DFT results

At the DFT-PBEsol level, tetragonal Co2PtPdCuSi (P-4m2, no. 115) (SL with (m, n) = (4, 4)) shows an E_f of 0.03 eV/atom.
According to DFT-r2SCAN, Hf4GaGe (P4/nbm) (1 + 1 superlattice) has an E_f of -0.61 eV/atom.
At the MS-PBEl level, triclinic Al3Ga3N3P2As (P1, no. 1) (SL with (m, n) = (2, 2)) (remark: doubtful: it includes the strain energy of another functional's geometry) shows an E_f of -0.46 eV/atom.
According to RPA@r²SCAN, rhombohedral SrCeN2 (R-3m, no. 166) has an E_f of -1.33 eV/atom.
According to DFT-HSE06, CaBeSbH (P3m1) has an E_f of -0.63 eV/atom.
According to MS2, tetragonal VZnAlGa (I-4m2, no. 119) (SL with (m, n) = (1, 1)) (remark: doubtful: it includes the strain energy of another functional's geometry) has an E_f of -0.19 eV/atom.
At the DFT-PBEsol level, ZnHgAs2P2 (C2) (1 + 1 superlattice) shows an E_f of -0.01 eV/atom.
According to DFT (LDA), cubic Li2AuSb (F-43m, no. 216) (remark: doubtful: it includes the strain energy of another functional's geometry) has an E_f of -0.57 eV/atom.
At the DFT-PBEsol level, rhombohedral ZnCdGa2O5 (R3m, no. 160) (SL with (m, n) = (2, 2)) shows an E_f of -1.57 eV/atom.
According to vdW-DF-cx, tetragonal MnAg4ZnAl2 (P4/mmm, no. 123) (remark: doubtful: it includes the strain energy of another functional's geometry) has an E_f of -0.02 eV/atom.
Measurements on Rb2O2 (Immm) find a formation enthalpy of -472 kJ/mol (298 K). According to SevenNet-0 (machine-learned potential), orthorhombic RbO (Cmce, no. 64) has an E_f of -1.02 eV/atom.
At the DFT (LDA) level, orthorhombic SnSiO4 (Cmmm, no. 65) (remark: doubtful: it includes the strain energy of another functional's geometry) shows an E_f of -2.36 eV/atom.
At the r²SCAN+rVV10 level, orthorhombic HfTiCr4 (Pmma, no. 51) (SL with (m, n) = (2, 2)) shows an E_f of 0.08 eV/atom.
At the TPSS level, PdAu2Se (Cmcm) (remark: doubtful: it includes the strain energy of another functional's geometry) shows an E_f of 0.05 eV/atom.
At the DFT-PBEsol level, orthorhombic AuCuCoSn (Pmmm, no. 47) shows an E_f of 0.03 eV/atom.
At the DFT-HSE06 level, orthorhombic AlGaTe3 (Pmm2, no. 25) (SL with (m, n) = (2, 2)) shows an E_f of -0.49 eV/atom.
According to DFT-PBEsol, monoclinic Ge4SeSTe2 (Pm, no. 6) (SL with (m, n) = (1, 1)) (remark: doubtful: it includes the strain energy of another functional's geometry) has an E_f of -0.10 eV/atom.
At the DFT-PBEsol level, orthorhombic TiVB2 (Pmc21, no. 26) (SL with (m, n) = (1, 1)) shows an E_f of -0.89 eV/atom.
According to MACE-MPA-0 (machine-learned potential), orthorhombic Sc4Ag2MgCu (Amm2, no. 38) (SL with (m, n) = (1, 1)) has an E_f of -0.19 eV/atom.
At the PET-OMat-S (machine-learned potential) level, trigonal V2CoNiSi2 (P-3m1, no. 164) (SL with (m, n) = (2, 2)) shows an E_f of -0.51 eV/atom.
At the PET-OMat-S (machine-learned potential) level, tetragonal V2Cu2AlIn (P4mm, no. 99) (SL with (m, n) = (1, 1)) shows an E_f of -0.06 eV/atom.
According to MACE-MPA-0+D3(BJ) (machine-learned potential), Cs2Tl2NiPdSe4 (Pmn21) (2 + 2 superlattice) has an E_f of -0.59 eV/atom.
According to DFT-PBEsol, Ir4Co3Ni3 (P4/mmm) (1 + 1 superlattice) has an E_f of 0.06 eV/atom.
As measured, CsCdBr3 (P63/mmc) has a formation enthalpy of -743 kJ/mol (powder, 298.1 K, solution calorimetry). At the DFT-r2SCAN level, hexagonal CsCdBr3 shows an E_f of -1.61 eV/atom.
Experimentally, SnS2 (P-3m1) has a formation enthalpy of -153.55 kJ/mol (298 K). According to DFT-r2SCAN, tetragonal SnS2 (I-42d, no. 122) has an E_f of -0.42 eV/atom.
At the WC level, hexagonal ZrTiTe2 (P-6m2, no. 187) (SL with (m, n) = (1, 1)) shows an E_f of -0.86 eV/atom.
According to SevenNet-l3i5 (machine-learned potential), tetragonal Pt4CoNi (P4/mmm, no. 123) (SL with (m, n) = (1, 1)) has an E_f of -0.07 eV/atom.
At the DFT-r2SCAN level, monoclinic Li3AgH4Se2S2 (P2, no. 3) (SL with (m, n) = (2, 2)) shows an E_f of -0.63 eV/atom.
According to PET-MAD-S 1.6 (machine-learned potential), Ti2Rh (I4/mmm) has an E_f of -0.69 eV/atom.
At the RPA@r²SCAN level, tetragonal SrCu2O2 (I41/amd, no. 141) shows an E_f of -1.59 eV/atom.
According to PET-OMat-S (machine-learned potential), orthorhombic AgRhCo (Pmm2, no. 25) has an E_f of 0.19 eV/atom.
At the DFT-r2SCAN level, orthorhombic Ge2SnPbC2 (Imm2, no. 44) (SL with (m, n) = (1, 1)) (remark: doubtful: it includes the strain energy of another functional's geometry) shows an E_f of 0.79 eV/atom.